Simulation summary

Fe3PtNi2 (P3m1), on the lattice of Ru3PtNi2 by HISS → net spin moment 1.91 μB per atom
In4Al3As4Bi3 (R3m) by DFT-r2SCAN → mass density 5.812 g/cm3, average nearest-neighbor distance 2.630 Å, unit-cell edge length a 4.376 Å, unit cell dimension c 75.82 Å, mean distance d_avg of the 4 nearest atoms from the Bi site 2.795 Å
In2S3 (R-3m, #166) by TASK → calculated band-gap energy 1.49 eV [experiment: In2S3 (β, I41/amd): band gap 2.0 eV (direct)]
BiTe (Fm-3m, #225) by OFR2 → atomic volume 32.7 A^3/atom [experiment: volume 33.85 Å³/atom (diffraction)]
Rb3TaSeTe3 (Cm), Cm order with 47% unlike pairs by DFT-r2SCAN → atomic volume 42.0 A^3/atom
rock-salt GeTe by SCAN → heat of formation -0.04 eV atom⁻¹ [experiment: GeTe (R3m): formation enthalpy -7.8 kcal/mol (298 K)]
PtCo3Al4 (P4/mmm), +1.5% uniaxial strain along [110] by DFT (LDA) → electronic density of states near the Fermi level (within about 0.2 eV) 0.369 states/eV per atom, ΔE vs. the undeformed cell 2.482 meV atom⁻¹, uniaxial stress (tension positive) 3.820 GPa
Cs2RbTl3I6 (C2/m, #12) by DFT-PBEsol (remark: doubtful) → hole eff. mass (directional harmonic avg.) 2.403 m_e
stannite Cu2CdSnTe4, +2.4% biaxial strain in the (110) plane, other dimensions held by DFT-HSE06 → calculated band-gap energy 0.47 eV
YMnFeGe2 (I-4m2), +0.75% biaxial strain in the (001) plane by DFT-HSE06 → net spin moment 1.19 μB per atom
TiNiGe (P-62m, #189) by PET-OMat-S (machine-learned potential) → atomic volume 14.0 A^3/atom
HfMnCoPt (Pmmm, #47), +1% biaxial strain in the (001) plane, other dimensions held by optB86b-vdW → electronic density of states near the Fermi level (within about 0.2 eV) 0.640 states/eV per atom, mean Fermi velocity ⟨v_F⟩ 3.544 10⁵ m/s, near-E_F spin polarization -67.40 %, largest atomic spin magnetic moment 3.086 Bohr magnetons